Simulation summary

Within PBEsol+D3(BJ), monoclinic C4S6 in P21/c (remark: doubtful: it includes the strain energy of another functional's geometry) is found to have an enthalpy of formation of 0.22 eV atom⁻¹. tetragonal Ag3TlGa2Se6 in I-4 was studied in HSEsol, where its theoretical Eg^dir equals 0.810 eV. Within optPBE-vdW, tetragonal Ba2Zn7Tl in P-4m2 is found to have a density of electronic states g(E) within roughly 0.2 eV on either side of the Fermi level of 0.702 states/eV per atom. Within MS-PBEl, tetragonal ZrRh8 in I4/mmm is found to have a theoretical E_gap of 0.00 eV. Within PBEsol+SOC, orthorhombic WIr2Co in Amm2 is found to have a density of electronic states g(E) within roughly 0.2 eV on either side of the Fermi level of 0.689 states/eV per atom, a largest single-site spin moment (m_max) of 0.636 μ_B and a maximum absolute site-resolved orbital moment m_orb of 0.036 μ_B. Within DFT (LDA), orthorhombic ordered Li0.5Na0.5BiTe2 in Cmmm (remark: doubtful: it includes the strain energy of another functional's geometry) is found to have a relative energy E_rel (reference: P2/m ordering) of 93.08 meV/atom. GdCoPbSi2 in Aem2 (at 5 GPa) was studied in PET-OMat-S (machine-learned potential), where its cell volume per atom equals 18.4 Å³ per atom. Within DFT-PBEsol, rokühnite (H4FeO2Cl2) (+3% uniaxial strain along [001]) is found to have a net magnetic moment μ of 0.44 μ_B/atom. In experiments on unstrained H4FeO2Cl2 (C2/m), the saturation moment per atom is 0.4722 μB (in a saturating field, 4 K, static-field magnetization). triclinic C19Cr2Fe3O19Sb2 in P-1 (-1% uniaxial strain along [010]) was studied in r2SCAN+rVV10, where its a-axis lattice constant equals 8.833 Å, its cell length b equals 10.07 Å, its c equals 15.74 Å, its theoretical density equals 2.556 g cm⁻³, its average nearest-neighbour interatomic distance equals 1.279 Å and its shortest C–X distance (X in the first shell) equals 1.142 Å. In experiments on C19Cr2Fe3O19Sb2 (P-1), a = 9.105, b = 10.458, c = 16.242 Å (single crystal, 293 K, single-crystal X-ray diffraction, on the paper's own axes). Within DFT (r2SCAN), monoclinic Cu2HgZrS2Te2 in C2 (-2.25% uniaxial strain along [001]) is found to have a cell volume per atom of 25.4 Å³ per atom. Within hybrid DFT (HSE06), monoclinic CsAsH in C2/m is found to have a cell volume per atom of 30.4 Å³ per atom. Within PET-OMat-S (machine-learned potential), tetragonal BeCdSeTe in P-4m2 is found to have an enthalpy of formation of -0.48 eV atom⁻¹. Within DFT-PBEsol, tetragonal Co3Sn2 in P4/mmm (on the lattice of Co3Ga2) is found to have a theoretical E_gap of 0.00 eV. Within hybrid DFT (HSE06), NaSrTiBiO6 in F-43m is found to have an enthalpy of formation of -2.14 eV atom⁻¹. Within PET-OMAD-S (machine-learned potential), rhombohedral AlBN2 in R3m (remark: without LO-TO splitting) is found to have a maximum zone-center phonon frequency (no LO-TO splitting) of 1022 cm⁻¹. orthorhombic ordered ZnS0.25Se0.75 in Pmm2 was studied in hybrid DFT (HSE06), where its bulk modulus K equals 65 GPa. trigonal Ti2SnPtS8 in P3m1 was studied in DFT (LDA) (remark: doubtful: the gap is so narrow that the bands may be crossed or inverted), where its theoretical Eg^dir equals 0.368 eV. Within DFT (LDA), LiTaO2 in P63/mmc is found to have a theoretical E_gap of 1.91 eV. monoclinic Bi2AlS4I in C2/m (+2% biaxial strain in the (001) plane, other dimensions held) was studied in hybrid DFT (HSE06), where its theoretical E_gap equals 2.09 eV. Within DFT (r2SCAN), Ti2Ir3CuSi4 in P-4m2 is found to have an enthalpy of formation of -0.67 eV atom⁻¹. Within SevenNet-0+D3(BJ) (machine-learned potential), tetragonal Sr2Ca2SbBiO in I4mm is found to have an elastic constant C44 of 15.47 GPa, a polycrystalline Poisson's ratio ν (Hill average) of 0.305, a polycrystalline longitudinal sound velocity of 3.624 km/s, a transverse elastic wave velocity in the polycrystal of 1.919 km/s and a Debye temperature from elastic constants of 211.6 K. Within hybrid DFT (HSE06), tetragonal Mg2AgAlTe4 in I-42m (-1% biaxial strain in the (100) plane) is found to have a theoretical Eg^dir of 2.644 eV, a reciprocal of the direction-averaged inverse hole effective mass of 0.473 m_0, an elastic strain energy of 0.612 meV/atom and an average of the two in-plane principal stresses (tension taken as positive) of -0.459 GPa. Within DFT (r2SCAN), trigonal Pt3CuAl2 in P3m1 (on the lattice of Ni3CuAl2) is found to have an elastic constant C33 of 727.4 GPa, an elastic constant C44 of 120.6 GPa, a polycrystalline Poisson's ratio ν (Hill average) of 0.361, a polycrystalline longitudinal sound velocity of 6.333 km/s, a transverse elastic wave velocity in the polycrystal of 2.955 km/s and a Debye temperature from elastic constants of 435.0 K. Within DFT (r2SCAN), rhombohedral Ga2AlB2P5 in R3m (R3m order with 43% unlike pairs) is found to have an a-axis lattice constant of 3.604 Å, a c of 44.82 Å, a theoretical density of 3.389 g cm⁻³ and an average nearest-neighbour interatomic distance of 2.128 Å. Within SevenNet-l3i5 (machine-learned potential), Pb2SnHg2Te5 in R3m (remark: without LO-TO splitting) is found to have a maximum zone-center phonon frequency (no LO-TO splitting) of 115 cm⁻¹. rock-salt YC was studied in r2SCAN+SOC, where its enthalpy of formation equals -0.15 eV atom⁻¹. tetragonal LaScAl2O6 in P4/mmm (+0.75% shear strain between [100] and [001]) was studied in mBJ, where its electron effective mass m* equals 1.28 m_0. Within BEEF-vdW, cubic Co2AlGe in Fm-3m is found to have a bulk modulus K of 169 GPa. Within DFT-PBEsol, rhombohedral HfCuF6 in R-3 is found to have a cell volume per atom of 14.8 Å³ per atom. TaMnRh6 in P4/mmm was studied in PBEsol+DMFT, where its max. long-lived d moment (PM state) equals 3.533 μ_B and its largest instantaneous d-shell moment m_inst equals 3.725 μ_B. Within hybrid DFT (HSE06), MnS2 in P-3m1 (+2.4% biaxial strain in the (0001) plane) is found to have a theoretical E_gap of 0.00 eV. In the lab, unstrained MnS2 (Pa-3) shows a band gap of 2.0 eV (approximate value quoted from Zhou et al.). tetragonal Nb2Ru in I4/mmm was studied in PET-OMAD-S (machine-learned potential), where its bulk modulus K equals 206 GPa.